Simulation summary

Zr5Cd3 in P4/mmm by r2SCAN => mass density 7.45 g cm⁻³, energy relative to competing phases -1 meV per atom, cohesive energy 4.09 eV per atom, electronic density of states at the Fermi level N(E_F) 0.80 per eV per atom
NaFe4As2 in R-3m by r²SCAN+DMFT at 600 K with a fixed double counting => relative change in resistivity for a tenfold reduction in the assumed scattering rate 3 %, S²σ (paramagnetic, DMFT, T = 600 K) 0.2 μW/(cm K²), κ_e (DMFT, 600 K) 6.38 W m-1 K-1
CuSbS3 in R-3 by HSE06+D3 => theoretical band-gap energy 1.1 eV
Gd2W4O15 in P21/c by r²SCAN+U => theoretical lowest direct bandgap 4.52 eV
Na2FeAlSi4O12 in C2 by r²SCAN+U => bulk modulus K 129 GPa
Zr4SiN2 in Cmcm by r2SCAN => electrical resistivity of a square nanowire 8 nm wide at room temperature (r2SCAN, with any SOC correction) 56.5 μΩ·cm, r2SCAN Drude scattering time τ of electrons at room temperature, including any SOC correction 8.7 fs, phonon contribution to the resistivity at 77 K from Ziman's formula with the r2SCAN functional and any spin-orbit coupling (SOC) correction 7.38 μΩ·cm, ħω_p (r2SCAN, incl. any SOC correction) 2.88 eV, temperature coefficient of the phonon-limited resistivity at room temperature (r2SCAN, with any spin-orbit correction) 0.407 % per K, resistivity anisotropy ρ_max/ρ_min 2.80
Na2MgSiO4 in Pc by strained cells' stresses (r²SCAN) => P-wave modulus (AMSET input) 133 GPa
LaY3S6 in P21/m by AMSET without the carriers' screening of phonons (r²SCAN's bands fitted to HSE06's, with spin-orbit coupling) => Fröhlich scattering fraction for electrons in the impurity-free crystal at 600 K 97 %, n-type power factor anisotropy at 600 K (AMSET, best-axis peak over worst-axis value at the same doping) 11.1, peak n-type thermoelectric power factor S²σ at 600 K along the most favorable axis, from AMSET 5.8 μW/(cm K²), AMSET n-type conductivity at 600 K for n = 10¹⁹ cm⁻³ 13 S/cm, electron mobility at n = 10¹⁹ cm⁻³ and 600 K (AMSET) 8 cm² V⁻¹ s⁻¹
Ag2BeSnSe4 in I-4 by r2SCAN => (∂E_g/∂T)_V at T ≈ 300 K (fixed cell, r²SCAN phonons) -0.135 meV/K
cubic perovskite BaRuO3 in Pm-3m by r2SCAN => magnetization M 0.4 μB per atom [experimental value: saturation moment per atom 0.16 μB (3C cubic perovskite)]
chalcopyrite ZnSnAs2 in I-42d, gap: own by Meep, on r²SCAN+rVV10 => mask ΔBF between two pitches 10.9 nm, image contrast of the mask's dense lines 92.0 %
tetrafluorodiborane in P21/c, (012) surface by r²SCAN+rVV10 => surface energy 0.2 J m⁻²
Ag3SnTe3 in P21/c by HSE06 => theoretical band-gap energy 0.9 eV
rutile-type palladium difluoride by HSE06 => theoretical lowest direct bandgap 3.23 eV
Na2ZnPtO4 in P2/c, temperature: 300 by Boltzmann equation in r²SCAN => average κ_L at room temperature (BTE, r2SCAN) 6.47 W m-1 K-1, smallest eigenvalue of the κ_L tensor at room temperature (r2SCAN-BTE) 4.35 W m-1 K-1, anisotropy factor κ_lat(max)/κ_lat(min) at room temperature from the BTE with the r2SCAN meta-GGA 2.20, r2SCAN Boltzmann-equation mean phonon linewidth relative to frequency at room temperature 1.88 %
MgZn4S5 in P3m1 by r2SCAN => theoretical band-gap energy 2.8 eV
In2SbP in I-42d by r²SCAN's bands fitted to HSE06's (with spin-orbit coupling) => band gap used in the calculation (HSE06 with spin-orbit coupling) 0.91 eV
molybdenum oxide trifluoride in P21/c by r2SCAN => enthalpy of formation -2.6 eV per atom
LiNi4O8 in C2/m by r²SCAN+U => bulk modulus K 74 GPa
Sr3ErRhO6 in R-3c by r²SCAN+rVV10 => enthalpy of formation -2.9 eV per atom
tetradymite-type Sb2Te2S, temperature: 600, bands: hse06, carriers: holes, doping: 19 by strained cells' levels (r²SCAN, without spin-orbit coupling) => hole deformation potential 4.9 eV
Ga2SiSe in I-42d by r²SCAN's bands fitted to HSE06's (with spin-orbit coupling) => band gap used in the calculation (HSE06 with spin-orbit coupling) 1.69 eV
LaTiSbO6 in P312 by Boltzmann equation in r²SCAN => off-diagonal share of the lattice thermal conductivity at room temperature from r2SCAN Boltzmann transport 4.89 %, anisotropy factor κ_lat(max)/κ_lat(min) at room temperature from the BTE with the r2SCAN meta-GGA 1.24, smallest eigenvalue of the κ_L tensor at room temperature (r2SCAN-BTE) 4.29 W m-1 K-1, r2SCAN Boltzmann-equation mean phonon linewidth relative to frequency at room temperature 2.02 %, average κ_L at room temperature (BTE, r2SCAN) 4.97 W m-1 K-1, average lattice thermal conductivity at room temperature for a grain size of 20 nm (r2SCAN) 2.69 W m-1 K-1
La3NiAu3 in Imm2 by r²SCAN+rVV10 => mass density 10.13 g cm⁻³, energy relative to competing phases 38 meV per atom, cohesive energy 4.84 eV per atom, electronic density of states at the Fermi level N(E_F) 0.69 per eV per atom